With PBE, we obtain for AlCuIrRu in P4mm a calculated band gap of 0.00 eV.
With LDA (VWN), we obtain for BiTeCl in P63mc (+0.8% biaxial strain in the (0001) plane) a calculated band gap of 1.01 eV. As measured, unstrained BiTeCl (polar hexagonal layered, P63mc) has a band gap of 0.7 eV (optical spectroscopy).
Calculations on a nanosheet of MnI<sub>2</sub> with HSE06 yield a calculated band gap of 3.46 eV.
With HSE03, we obtain for TiGe<sub>2</sub>O<sub>6</sub> in C2 a calculated band gap of 5.70 eV.
Calculations on ordered Hf<sub>0.25</sub>Zr<sub>0.5</sub>Ti<sub>0.25</sub>O<sub>2</sub> in I-4 (under uniaxial strain of +3% in the [001] direction) with revTPSS yield a calculated band gap of 3.54 eV.
With MS2, we obtain for zinc-blende Si<sub>0.5</sub>Ge<sub>0.5</sub> a calculated band gap of 1.00 eV. When Si0.5Ge0.5 (alloy, amorphous) is measured, the optical gap is 1.43 eV (film, hydrogenated a-Si,Ge:H, about 50 at.% Ge, magnetron sputtered, Tauc plot).
Calculations on TiSiO<sub>4</sub> in P2 with AM05 yield a calculated band gap of 3.51 eV.
Calculations on GaIn<sub>2</sub>AsSb<sub>2</sub> in Pmn2<sub>1</sub> (under uniaxial strain of +2.4% in the [100] direction) with PBEsol yield a calculated band gap of 0.00 eV.